DFT results

compound, symmetry, lab value, functional, remark, magnetic moment [μB/atom]
Mn3Br8, C2/m, -, r2SCAN+rVV10, the magnetic order is undecided, 0.00
EuCd2Sb2, P-3m1, "saturation moment per atom 1.4 μB (trigonal, single crystal, in a saturating field, 2 K, isothermal magnetisation)", r²SCAN, -, 1.40
BaGd2CoO5, Immm, -, GGA-PBE, -, 0.00
CaNi2RhO6, C2, -, r²SCAN, the magnetic order is undecided, 0.00